At the r2SCAN level, Ag3Au8Zn2 in Cmmm shows a plasma frequency of 6.30 eV, a rms Fermi velocity of 11.2 ×10⁵ m/s, a resistivity times mean free path of 14.6 ×10⁻¹⁶ Ω m², a lowest plasma frequency of 5.52 eV, a highest plasma frequency of 6.94 eV and a resistivity times mean free path along best axis of 12.7 ×10⁻¹⁶ Ω m².
At the r2SCAN level, HfTiZn6 in P-6m2 shows a calculated band gap with spin-orbit coupling of 0.00 eV.
At the r2SCAN+rVV10 level, AgAlTeS in I212121 shows a hole mass (along a) of 0.45 m_e, a hole mass (along c) of 0.48 m_e and a hole mass (along b) of 2.0 m_e.
At the HSE06 level, C9H10N2O4S in P21 shows a calculated least direct gap of 4.83 eV and a calculated band gap with spin-orbit coupling of 4.63 eV.
According to r2SCAN, WNi2Si3 in Pmc21 has a bulk modulus of 200 GPa.
According to r2SCAN+rVV10, CsTlTcBr6 in C2 has a mean electron mass of 16.00 electron masses.
According to r2SCAN, HfTi2Sn in P4/mmm has a nearest neighbours (Hf–Ti) of 2.96 Å and a nearest neighbours (Ti–Sn) of 2.96 Å.
According to r2SCAN, WIr3 in Pmmn has a volume of 14 Å³ per atom. When WIr3 (P63/mmc) is measured, the volume is 14.35 Å³/atom (diffraction).
According to r2SCAN, SrCu4Ag in Cmmm has an interband ε2 (0.5 eV) of 71, an interband ε2 (0.75 eV) of 27, an interband ε2 (1 eV) of 19, an interband ε2 (1.25 eV) of 19, an interband ε2 (1.5 eV) of 12 and an interband ε2 (2 eV) of 8.4.
According to r2SCAN, Sc5Ge3S in P63/mcm has a plasma frequency of 1.71 eV, a rms Fermi velocity of 1.88 ×10⁵ m/s, a resistivity times mean free path of 35.0 ×10⁻¹⁶ Ω m², a lowest plasma frequency of 1.69 eV, a highest plasma frequency of 1.75 eV and a resistivity times mean free path along best axis of 28.5 ×10⁻¹⁶ Ω m².
According to r2SCAN+U, CaCoTeO5 in C2/c has an energy above hull of 16 meV/atom, a density of 4.87 g/cm³ and a formation energy with spin-orbit coupling of -1.859 eV/atom.
According to r2SCAN, Y2CoNi in Amm2 has a field gradient Vzz (Co) of -2.54 ×10²¹ V/m², a field gradient's asymmetry (Co) of 0.34, a quadrupole coupling size (Co) of 25.8 MHz, a highest NQR line (Co) of 5.47 MHz, a field gradient Vzz (Ni) of -2.48 ×10²¹ V/m² and a field gradient's asymmetry (Ni) of 0.90.